SiC (Imm2), +0.75% biaxial strain in the (010) plane; GFN1-xTB (tight binding); volume: 12 Å3/atom [observed: unstrained SiC (R3m): volume 10.35 Å³/atom (diffraction)]
In$_{2}$ScYN$_{4}$ (P4/mmm, #123), ε$_{biax}$ = +3.6% in the (001) plane; GGA-PBEsol; volume: 13 Å3/atom
InPd$_{3}$Mg$_{3}$ (R$\bar{3}$m, #166); r²SCAN; volume: 18 Å3/atom
Cd$_{2}$Pb$_{2}$S$_{3}$Te (R3m, #160); PET-OMat-S (machine-learned potential); volume: 33 Å3/atom
Ga$_{4}$Ti$_{2}$Y (I4/mmm, #139); GGA-PBEsol; volume: 17 Å3/atom [observed: volume 17.65 Å³/atom (diffraction)]
Ti3In (P4/mmm); optB86b-vdW; volume: 18 Å3/atom
zinc blende cadmium(II) telluride (F$\bar{4}$3m, #216), ε$_{biax}$ = -2% in the (110) plane; LDA; volume: 33 Å3/atom [observed: unstrained CdTe (F-43m): volume 34.01 Å³/atom (diffraction)]
TaMoN (P4/nmm); r²SCAN; volume: 12 Å3/atom [observed: volume 12.34 Å³/atom (diffraction)]
CuCo$_{2}$MnN (P4/mmm, #123); GGA-PBEsol; volume: 10 Å3/atom
Rh (R-3m); GFN1-xTB (tight binding); volume: 14 Å3/atom [observed: Rh (Fm-3m): volume 13.75 Å³/atom (diffraction)]
Ni$_{4}$ZrHf$_{2}$Sb$_{4}$ (I$\bar{4}$2m, #121); GGA-PBEsol; volume: 20 Å3/atom
ZnPbF6 (R-3); optB88-vdW; volume: 14 Å3/atom [observed: volume 13.86 Å³/atom (diffraction)]